With DFT-r2SCAN, we obtain for SrSiTeO6 [No. 149] a mean atomic volume of 12.8 Å3/atom.
In the lab, CdGa2Te4 (I-4) shows a volume of 31.32 Å³/atom (diffraction). With r2SCAN+rVV10, we obtain for defect chalcopyrite cadmium gallium telluride [No. 82] a mean atomic volume of 32.0 Å3/atom.
In the lab, Cs3Y2Br9 (R-3c) shows a volume of 37.16 Å³/atom (diffraction). Calculations on Cs3Y2Br9 [No. 167] with r2SCAN+rVV10 yield a mean atomic volume of 36.0 Å3/atom.
Experiment gives NaCaSiO3(OH) (P21) a volume of 11.62 Å³/atom (diffraction). With DFT-r2SCAN, we obtain for NaCaSiO3(OH) [No. 4] a mean atomic volume of 11.6 Å3/atom.
When AsO2 (Pnma) is measured, the volume is 13.63 Å³/atom (diffraction). With r2SCAN+rVV10, we obtain for AsO2 [Pnma] a mean atomic volume of 13.4 Å3/atom.
Calculations on La4Cu4O4SeS3 [No. 99] with DFT-r2SCAN yield a mean atomic volume of 17.2 Å3/atom.
In experiments on TlBF4 (Pnma), the volume is 16.96 Å³/atom (diffraction). Calculations on thallium tetrafluoroborate [No. 62] with DFT-r2SCAN yield a mean atomic volume of 15.4 Å3/atom.
With DFT-r2SCAN, we obtain for half-Heusler ZrRuTe a mean atomic volume of 20.8 Å3/atom.
With DFT-r2SCAN, we obtain for ordered Sc0.25Ga0.75N [No. 8] a mean atomic volume of 12.1 Å3/atom.
In the lab, Na2Mn3Cl8 (R-3m) shows a volume of 24.19 Å³/atom (diffraction). With r2SCAN+U, we obtain for Na2Mn3Cl8 [No. 166] a mean atomic volume of 24.2 Å3/atom.
Calculations on Mg6SiO8 [No. 225] with DFT-r2SCAN yield a mean atomic volume of 9.6 Å3/atom.
As measured, LiBO2 (P21/c) has a volume of 9.26 Å³/atom (diffraction). With DFT-r2SCAN, we obtain for LiBO2 [I-42d] a mean atomic volume of 7.1 Å3/atom.